## LaRhGe3 [I4mm]
PET-OMat-S (machine-learned potential) results
average volume per atom: 20.3 Å^3/atom

## ZrTi2NbSi8 [Pm], -2% uniaxial strain along [100]
DFT (r2SCAN) results
average volume per atom: 14.9 Å^3/atom

## Ta2Nb2Si3Ge [Pm], -1.5% biaxial strain in the (001) plane
PET-OMat-S (machine-learned potential) results
average volume per atom: 16.2 Å^3/atom

## HfSn3O8 [P-42m]
DFT (r2SCAN) results
average volume per atom: 11.3 Å^3/atom

## zinc blende BSb
SevenNet-0 (machine-learned potential) results
average volume per atom: 18.4 Å^3/atom

## orthorhombic PtCuSn2 [Pnnm], -1.5% biaxial strain in the (001) plane
PET-OMAD-S (machine-learned potential) results
average volume per atom: 18.9 Å^3/atom

## tetragonal Fe6CoPt [P4/mmm], +0.5% biaxial strain in the (001) plane
PET-OMat-S (machine-learned potential) results
average volume per atom: 12.4 Å^3/atom

## rhombohedral InAl4P3As2 [R3m], +1.6% biaxial strain in the (0001) plane
PET-OMat-S (machine-learned potential) results
average volume per atom: 23.5 Å^3/atom

## hexagonal CsInO2 [P63/mmc]
DFT (PBE) results
average volume per atom: 17.7 Å^3/atom

## FePt4Ni3 [P4mm]
DFT (PBE) results
average volume per atom: 13.6 Å^3/atom

## tetragonal HgInAlTe4 [I-4]
DFT (PBEsol) results
average volume per atom: 32.8 Å^3/atom

## hexagonal V3TaNb2C6 [P-6]
PET-OMat-S (machine-learned potential) results
average volume per atom: 11.3 Å^3/atom

## HT-LiCoO2, +2% biaxial strain in the (0001) plane
vdW-DF2 results
average volume per atom: 9.0 Å^3/atom
expt.: unstrained LiCoO2 (R-3m): volume = 8.04 Å³/atom (298 K, diffraction)

## tetragonal BaCdAsF [P4/nmm]
PET-MAD-S 1.6 (machine-learned potential) results
average volume per atom: 23.5 Å^3/atom

## In6NP2As3 [P3m1]
GFN1-xTB (tight binding) results
average volume per atom: 25.5 Å^3/atom

## NaLiTaNbO6 [R3], +2.4% biaxial strain in the (0001) plane
PET-MAD-S 1.6+D3(BJ) (machine-learned potential) results
average volume per atom: 11.6 Å^3/atom

## monoclinic MgZrO3 [C2/m]
SevenNet-0 (machine-learned potential) results
average volume per atom: 13.5 Å^3/atom

## cubic Ba2MgIrO6 [Fm-3m], at 20 GPa
PET-OMat-S (machine-learned potential) results
remark: not the ground state
average volume per atom: 12.0 Å^3/atom

## orthorhombic ZrGeO4 [Pmc21]
rigid-ion Morse (force field) results
remark: doubtful: it relaxed to a cell whose proportions differ from the given one's by over 8%
average volume per atom: 11.5 Å^3/atom
expt.: ZrGeO4 (I41/a): volume = 10.41 Å³/atom (diffraction)

## orthorhombic Sn3GeO8 [Immm], +1.5% biaxial strain in the (100) plane
DFT (PBEsol) results
average volume per atom: 11.7 Å^3/atom

## tetragonal AuSe3 [P4/mmm]
DFT (LDA) results
average volume per atom: 20.9 Å^3/atom

## trigonal W2SSe2Te [P3m1], P3m1 order with 0% unlike pairs
r2SCAN+D3(BJ) results
average volume per atom: 20.9 Å^3/atom

## trigonal Te [P3121]
DFT (LDA) results
average volume per atom: 31.7 Å^3/atom
expt.: volume = 33.94 Å³/atom (diffraction)

## tetragonal CdZnS2 [P-4m2]
PET-OMAD-S (machine-learned potential) results
average volume per atom: 21.8 Å^3/atom

## trigonal Ni2AuInSb [P3m1]
DFT (PBEsol) results
average volume per atom: 16.7 Å^3/atom

## rhombohedral LaLuFe2O6 [R32]
MACE-MPA-0 (machine-learned potential) results
average volume per atom: 12.0 Å^3/atom

## monoclinic GaTaAs2I2 [Pm], at 1 GPa
PET-MAD-S 1.6+D3(BJ) (machine-learned potential) results
average volume per atom: 25.9 Å^3/atom

## tetragonal PrBi2O4I [P4/mmm], at 4 GPa
PET-OMat-S (machine-learned potential) results
average volume per atom: 18.6 Å^3/atom
expt.: PrBi2O4I (P4/mmm) at ambient pressure: volume = 18.94 Å³/atom (diffraction)

## orthorhombic TaNb3C2N2 [Pmm2], +1% biaxial strain in the (001) plane
PET-OMAD-S (machine-learned potential) results
average volume per atom: 11.1 Å^3/atom

## orthorhombic CsCdClI2 [Pmmm], -0.5% biaxial strain in the (010) plane
DFT (PBE) results
average volume per atom: 38.8 Å^3/atom

## rhombohedral Al2PSb [R3m], -1% biaxial strain in the (0001) plane
DFT (LDA) results
average volume per atom: 23.6 Å^3/atom

## monoclinic Cs5RbBr6 [P2/m]
DFT (PBE) results
average volume per atom: 41.5 Å^3/atom